Calculated properties

Calculations on BaCaCu4O6 (space group #11) with SevenNet-l3i5 (machine-learned potential) yield a polycrystalline shear modulus in the Voigt-Reuss-Hill approximation of 22.08 GPa, an aggregate Young's modulus Y (VRH) of 57.73 GPa, a ν (Hill average) of 0.307, a polycrystalline longitudinal sound velocity of 4.029 km/s, a transverse acoustic velocity v_T in polycrystalline form of 2.126 km/s and a Debye temperature from elastic constants of 287.3 K.
Calculations on Ta5Mn4Ir (space group P4/mmm) (+2.4% uniaxial strain along [110]) with DFT (PBEsol) yield a mean atomic volume of 14 Å³/atom.
Calculations on PbMg2Zn2SeTe4 (space group #8) with r2SCAN meta-GGA yield a mean atomic volume of 31 Å³/atom.
With HSE06 hybrid DFT, we obtain for SnSi4Ge4C (space group #8) (ε_biax = +2.25% in the (100) plane, all other strains zero) a strain energy per atom of 12.76 meV/atom and a ⟨σ_∥⟩ (tension positive) of 4.350 GPa.
With DFT-LDA, we obtain for Nb2MoAl (space group #123) (remark: doubtful: it includes the strain energy of another functional's geometry) an E − E(Fm-3m ordering) of -81.68 meV/atom.
Calculations on ZrPtS4 (space group P2/m) with rVV10 yield an effective mass of electrons of 0.43 m_0.
Calculations on La2InTe (space group R-3m) with HSE06 hybrid DFT yield a Debye temperature from elastic constants of 194.4 K.
With EV93, we obtain for Ge2Pb9C5 (space group #160) a calculated VBM–CBM gap of 0.0 eV.
With GW (G₀W₀@PBE), we obtain for Cs2PdS2 (space group Cmc21) a calculated VBM–CBM gap of 2.2 eV.
With r2SCAN meta-GGA, we obtain for ZrCo2In (space group #225) a c12 of 97.97 GPa, a c44 of 90.25 GPa, a largest atomic spin magnetic moment of 0.934 μ_B, a ν (Hill average) of 0.263, a polycrystalline longitudinal sound velocity of 5.349 km/s and a transverse acoustic velocity v_T in polycrystalline form of 3.033 km/s.
With DFT (PBEsol), we obtain for LaRuSi2 (space group Cmcm) (on the lattice of LaFeSi2) a mean nearest-neighbour distance of 2.519 Å and a ⟨d_NN⟩ (Ru site, 4-fold coordination) of 2.330 Å.
Calculations on In3Ga2BP6 (space group #156) with PET-OMAD-S (machine-learned potential) (remark: without LO-TO splitting) yield an ω_max(Γ) of 697 cm⁻¹.
Experimentally, CO2 (Pa-3) has a volume of 14.82 Å³/atom (150 K, diffraction). Calculations on CO2 (space group #225) with BEEF-vdW yield a mean atomic volume of 8 Å³/atom.
With HSE06 hybrid DFT, we obtain for Cd4Hf3SnO12 (space group #2) (uniaxially strained by +1.5% along [001]) a calculated VBM–CBM gap of 3.7 eV.
With TASK, we obtain for B2PN (space group #122) a hole conductivity effective mass (directional harmonic mean) of 0.772 m_0.
With WC, we obtain for Fe3Co2PtNi6 (space group #6) a density of states within about 0.4 eV of the Fermi energy of 1.097 states/eV per atom, a spin polarisation near the Fermi level of -40.34 % and a largest atomic spin magnetic moment of 2.671 μ_B.
Calculations on Zr2RuGe2 (space group #127) (uniaxially strained by -1% along [110]) with r2SCAN+SOC yield a density of states within about 0.2 eV of the Fermi energy of 0.300 states/eV per atom, a strain energy per atom of 1.497 meV/atom and a uniaxial stress σ (positive in tension) of -2.726 GPa.
Calculations on YFe2NiGa4 (space group #166) with r2SCAN meta-GGA yield a formation enthalpy of -0.3 eV/atom.
Calculations on SrPd3Au2 (space group #191) with PET-OMat-S (machine-learned potential) yield a formation enthalpy of -0.5 eV/atom.
With r2SCAN meta-GGA, we obtain for PbMg4S3Se2 (space group #44) a mean atomic volume of 26 Å³/atom.
Calculations on Ga2CrTeO8 (space group #65) (-1.2% (001) biaxial strain) with r2SCAN meta-GGA yield a lattice parameter a of 6.208 Å, a b of 6.446 Å, a c of 6.034 Å, a density ρ of 6.148 g/cm³, a mean nearest-neighbour distance of 1.900 Å and a shortest bond length from Ga to its first coordination sphere of 1.940 Å.
With DFT (PBEsol), we obtain for PtNiAl2 (space group #123) (P4/mmm ordering, 33% unlike pairs) a mean atomic volume of 13 Å³/atom.
With BEEF-vdW, we obtain for TaNbRu3 (space group #63) (remark: doubtful: it includes the strain energy of another functional's geometry) a formation enthalpy of -0.2 eV/atom.
Calculations on CdClI (space group #11) with HSE12 yield a calculated VBM–CBM gap of 3.8 eV.
Calculations on Na4Y2ScInSe8 (space group #12) with B1WC yield a calculated lowest direct band-gap energy E_dir of 1.355 eV.
Calculations on Ga2Al3NP4 (space group #160) with GW (G₀W₀@HSE06) yield a calculated VBM–CBM gap of 1.4 eV.
Calculations on MgGeIn2Sb2O8 (space group #8) (constrained to the MgGeAl2In2O8 lattice) with HSE06 hybrid DFT yield a calculated VBM–CBM gap of 2.2 eV.
Calculations on Nb2Se (space group P4/nmm) (+2% biaxial strain in the (001) plane) with rVV10 yield a density of states within about 0.2 eV of the Fermi energy of 0.635 states/eV per atom, a strain energy per atom of 14.23 meV/atom and a ⟨σ_∥⟩ (tension positive) of 5.694 GPa.
Calculations on Zr6PdSe2 (space group #189) with HSEsol yield a mean atomic volume of 19 Å³/atom.
With DFT (PBEsol), we obtain for RuCoSi (space group #129) a net magnetization of 0.2 μB per atom.
Calculations on Cr3Si (space group #223) (+2% (001) biaxial strain) with AM05 yield a density of states within about 0.2 eV of the Fermi energy of 0.706 states/eV per atom, a strain energy per atom of 14.75 meV/atom and a ⟨σ_∥⟩ (tension positive) of 10.58 GPa.
Calculations on Ge2Sb2Se5 (space group #8) (uniaxially strained by +1% along [100]) with evGW0@r2SCAN yield a calculated VBM–CBM gap of 0.2 eV.